Calculated properties

## Ba3SrTa2O9 [P63/m]
PBE0 results
volume: 16.5 Å^3/atom
expt.: volume = 16.35 Å³/atom (diffraction)